IrCuAs2I2 [P21/c], at 4 GPa by PBE+D3(BJ) => unit-cell parameter a 6.230 Å, cell parameter along the b axis 6.244 Å, lattice constant c 6.292 Å, density ρ 8.947 g cm⁻³, mean nearest-neighbour (NN) spacing 2.531 Å, minimum first-shell distance around Ir 2.549 Å
ScTi3C4 [Cmmm] by DFT-PBEsol => unit-cell parameter a 6.186 Å, cell parameter along the b axis 8.734 Å, lattice constant c 3.084 Å, density ρ 4.716 g cm⁻³, mean nearest-neighbour (NN) spacing 2.159 Å, minimum first-shell distance around Sc 2.228 Å
Li2AgNbO4 [P-6m2], at 4 GPa by DFT-PBEsol => unit-cell parameter a 3.478 Å, lattice constant c 9.145 Å, density ρ 4.830 g cm⁻³, mean nearest-neighbour (NN) spacing 1.980 Å, minimum first-shell distance around O 1.889 Å, distance from oxygen to the furthest atom in its first coordination sphere 2.073 Å
InTe (indium(II) telluride) [P-6m2], -0.75% biaxial strain in the (0001) plane by PBE+D3(BJ) => unit-cell parameter a 4.277 Å, lattice constant c 17.40 Å, density ρ 5.843 g cm⁻³, mean nearest-neighbour (NN) spacing 2.810 Å, minimum first-shell distance around Te 2.843 Å, distance from tellurium to the furthest atom in its first coordination sphere 2.846 Å; vs experiment: unstrained InTe (I4/mcm): density 6.29 g/cm³ (298 K)
Fe4CoPtNi4 [Pm], +1.5% biaxial strain in the (001) plane by DFT-PBE => unit-cell parameter a 4.467 Å, cell parameter along the b axis 2.617 Å, lattice constant c 10.43 Å, density ρ 9.789 g cm⁻³, mean nearest-neighbour (NN) spacing 2.521 Å, minimum first-shell distance around Ni 2.500 Å
K2TaNbO6 [Pm] by DFT-PBEsol => unit-cell parameter a 3.993 Å, cell parameter along the b axis 7.955 Å, lattice constant c 4.008 Å, density ρ 5.844 g cm⁻³, mean nearest-neighbour (NN) spacing 2.104 Å, conventional unit-cell parameter β 90.07 deg
α-plumbic oxide by DFT (r2SCAN) => unit-cell parameter a 5.057 Å, cell parameter along the b axis 5.956 Å, lattice constant c 5.488 Å, density ρ 9.612 g cm⁻³, mean nearest-neighbour (NN) spacing 2.140 Å; vs experiment: a = 4.948, b = 5.951, c = 5.497 Å (diffraction, on the paper's own axes), density 9.8 g/cm³ (α (columbite), X-ray)
MgSiN2 (magnesium silicon nitride) [R3m] by DFT-PBE => unit-cell parameter a 3.098 Å, lattice constant c 15.98 Å, density ρ 3.015 g cm⁻³, mean nearest-neighbour (NN) spacing 1.794 Å, minimum first-shell distance around Si 1.645 Å, distance from silicon to the furthest atom in its first coordination sphere 1.645 Å; vs experiment: MgSiN2 (Pna21): density 3140 kg/m³ (ceramic, 300 K)
In6As5Sb [Pm] by DFT (r2SCAN) => unit-cell parameter a 7.577 Å, cell parameter along the b axis 4.373 Å, lattice constant c 10.71 Å, density ρ 5.544 g cm⁻³, conventional unit-cell parameter β 90.04 deg
TlTaO4 [Cmc21] by DFT-PBE => unit-cell parameter a 3.754 Å, cell parameter along the b axis 16.41 Å, lattice constant c 5.575 Å, density ρ 8.690 g cm⁻³, mean nearest-neighbour (NN) spacing 2.043 Å, minimum first-shell distance around Tl 2.287 Å
In2GaAlSb4 [P3m1] by DFT-PBE => unit-cell parameter a 4.531 Å, lattice constant c 14.96 Å, density ρ 5.078 g cm⁻³, mean nearest-neighbour (NN) spacing 2.757 Å, minimum first-shell distance around Al 2.706 Å, distance from aluminum to the furthest atom in its first coordination sphere 2.748 Å
SrCd2S3 [Cmmm] by DFT-PBEsol => unit-cell parameter a 5.160 Å, cell parameter along the b axis 14.85 Å, lattice constant c 3.934 Å, density ρ 4.502 g cm⁻³, mean nearest-neighbour (NN) spacing 2.608 Å
CrNbN2 [P4/mmm], spins alternating (110) planes by DFT-PBEsol => unit-cell parameter a 3.025 Å, lattice constant c 4.232 Å, density ρ 7.415 g cm⁻³, mean nearest-neighbour (NN) spacing 2.116 Å
GdCo5 [P6/mmm] by DFT-PBE => unit-cell parameter a 4.930 Å, lattice constant c 3.954 Å, density ρ 9.018 g cm⁻³, mean nearest-neighbour (NN) spacing 2.504 Å; vs experiment: a = 4.963, c = 3.973 Å (diffraction), density 8.8 g/cm³ (CaCu5 type)
Pt5Ni3Ge2Si6 [Pm] by DFT-PBE => unit-cell parameter a 8.099 Å, cell parameter along the b axis 3.574 Å, lattice constant c 8.124 Å, density ρ 10.38 g cm⁻³, mean nearest-neighbour (NN) spacing 2.381 Å, conventional unit-cell parameter β 94.43 deg
GeSc2Te4 [I-4m2] by DFT-PBEsol => unit-cell parameter a 5.832 Å, lattice constant c 11.53 Å, density ρ 5.698 g cm⁻³, mean nearest-neighbour (NN) spacing 2.883 Å, minimum first-shell distance around Sc 2.851 Å, distance from scandium to the furthest atom in its first coordination sphere 2.916 Å
Cu4InBi [P-6m2], at 8 GPa by DFT (r2SCAN) => unit-cell parameter a 4.433 Å, lattice constant c 5.431 Å, density ρ 10.38 g cm⁻³, mean nearest-neighbour (NN) spacing 2.528 Å, minimum first-shell distance around In 2.559 Å, distance from indium to the furthest atom in its first coordination sphere 2.841 Å
W3O5Se4 [Amm2], at 1.5 GPa by rev-vdW-DF2 => unit-cell parameter a 3.718 Å, cell parameter along the b axis 7.548 Å, lattice constant c 18.31 Å, density ρ 6.125 g cm⁻³, mean nearest-neighbour (NN) spacing 2.026 Å, minimum first-shell distance around W 1.743 Å
GdVO3 [P21/c] by PBE+U => unit-cell parameter a 7.757 Å, cell parameter along the b axis 5.415 Å, lattice constant c 5.696 Å, conventional unit-cell parameter β 90.10 deg
Pt2AuAg [P2/m], -1.5% biaxial strain in the (001) plane by DFT-PBEsol => unit-cell parameter a 4.761 Å, cell parameter along the b axis 2.743 Å, lattice constant c 5.012 Å, density ρ 18.61 g cm⁻³, mean nearest-neighbour (NN) spacing 2.743 Å, minimum first-shell distance around Au 2.743 Å
ordered W0.5Mo0.5Pt [Pm], +3% uniaxial strain along [001] by DFT (r2SCAN) => unit-cell parameter a 5.600 Å, cell parameter along the b axis 4.462 Å, lattice constant c 5.775 Å, density ρ 17.94 g cm⁻³, mean nearest-neighbour (NN) spacing 2.738 Å, minimum first-shell distance around W 2.697 Å
Sm2Sc2Ni7Si2 [Pbam] by DFT-PBE => unit-cell parameter a 6.689 Å, cell parameter along the b axis 15.74 Å, lattice constant c 3.822 Å
α-caustic soda [Cmcm], +4.5% biaxial strain in the (001) plane by DFT (r2SCAN) => unit-cell parameter a 3.521 Å, cell parameter along the b axis 11.45 Å, lattice constant c 3.319 Å, density ρ 1.986 g cm⁻³, mean nearest-neighbour (NN) spacing 1.406 Å, distance from sodium to the furthest atom in its first coordination sphere 3.034 Å; vs experiment: NaOH (alpha, orthorhombic, Cmcm): a = 3.404 Å (300 K, Cmcm setting, synchrotron powder X-ray diffraction, on the paper's own axes); unstrained NaOH (Cmcm): density 2.03 g/cm³
ZnCdNi4O8 [I-4m2] by DFT-PBE => unit-cell parameter a 5.880 Å, lattice constant c 8.690 Å, density ρ 5.975 g cm⁻³, mean nearest-neighbour (NN) spacing 1.964 Å
Na2Pb2Cl3I3 [P-4m2] by DFT-PBE => unit-cell parameter a 5.816 Å, lattice constant c 12.63 Å, density ρ 3.683 g cm⁻³, mean nearest-neighbour (NN) spacing 3.145 Å, minimum first-shell distance around I 3.087 Å, distance from iodine to the furthest atom in its first coordination sphere 4.112 Å
Ba2SrMn3O7 [Pmmm] by PBE+U => unit-cell parameter a 3.996 Å, cell parameter along the b axis 4.034 Å, lattice constant c 12.05 Å
ZrTaC2 [Pmm2], -0.5% biaxial strain in the (010) plane by DFT-PBE => unit-cell parameter a 2.881 Å, cell parameter along the b axis 3.159 Å, lattice constant c 5.489 Å, density ρ 9.849 g cm⁻³, mean nearest-neighbour (NN) spacing 2.275 Å, minimum first-shell distance around Ta 2.224 Å
In2GaPAs2 [P3m1] by DFT-PBEsol => unit-cell parameter a 4.155 Å, lattice constant c 10.20 Å, density ρ 5.228 g cm⁻³, mean nearest-neighbour (NN) spacing 2.493 Å
SmCo12B6 [R-3m] by DFT-PBE => unit-cell parameter a 9.403 Å, lattice constant c 7.418 Å; vs experiment: a = 9.471 Å (SrNi12B6 type, 298 K)
Fe5Co4Ni [Cmmm], +0.8% biaxial strain in the (001) plane by DFT-PBEsol => unit-cell parameter a 3.972 Å, cell parameter along the b axis 19.83 Å, lattice constant c 2.790 Å, density ρ 8.668 g cm⁻³, mean nearest-neighbour (NN) spacing 2.418 Å, minimum first-shell distance around Fe 2.413 Å
Sc4In3YN8 [Pm], -0.8% biaxial strain in the (001) plane by DFT (r2SCAN) => unit-cell parameter a 5.628 Å, cell parameter along the b axis 3.252 Å, lattice constant c 10.81 Å, density ρ 6.177 g cm⁻³, mean nearest-neighbour (NN) spacing 2.271 Å, minimum first-shell distance around In 2.271 Å
cotunnite hafnium(IV) oxide, -2.25% biaxial strain in the (100) plane by DFT (r2SCAN) => unit-cell parameter a 5.615 Å, cell parameter along the b axis 3.225 Å, lattice constant c 6.294 Å, density ρ 12.27 g cm⁻³, mean nearest-neighbour (NN) spacing 2.105 Å, minimum first-shell distance around O 2.077 Å; vs experiment: unstrained HfO2 (tetragonal, P42/nmc): density 10010 kg/m³